Computed values

Crystal  Symmetry  System  Functional  Remark  Calculated direct band gap [eV]  experiment
NaCl-type BaTe  -  -  r2SCAN0  -  3.62  -
In2BP3O12  P63/m  geometry optimized with r2SCAN  evGW0  -  7.86  -
antifluorite K2S  -  -  r2SCAN meta-GGA  -  2.93  -
Dy2O3  Ia-3  -  PBE+D3  4f levels left out  4.02  band gap 4.9 eV
PbCu2O2  C2/c  geometry optimized with r2SCAN  r2SCANh  -  1.60  band gap 1.7 eV (powder, optical measurement)
cubic perovskite RbCoF3  -  -  RPBE  -  0.93  -
NaGe3P3  Pmc21  on the r2SCAN structure  HSE06 hybrid DFT  -  2.07  -
rutile FeF2  -  -  HSE06 hybrid DFT  -  3.81  -
Be3Mn4Si3O12S  P-43n  -  HSEsol  -  4.65  -
NiCO3  R-3c  -  r2SCANh  -  4.76  -
CoSb3  Im-3  -  rev-vdW-DF2  -  0.15  band gap 0.03 eV (skutterudite, ultraviolet photoemission spectroscopy)
Ba2SmInSe5  Cmc21  r2SCAN+rVV10 optimized structure  G0W0 from HSE06  4f levels left out  2.60  -
K3B6O10Br  R3m  geometry optimized with r2SCAN  evGW0  -  8.93  -
alpha-GaN  -  -  PBE0  -  3.90  band gap 3.51 eV (wurtzite, 2 K)
Sr2Si5N8  Pmn21  -  HSE06 hybrid DFT  -  4.54  band gap 4.68 eV (orthorhombic, powder, diffuse reflection spectroscopy)
InVO4  Cmcm  geometry optimized with r2SCAN  HSE06 hybrid DFT  -  4.71  -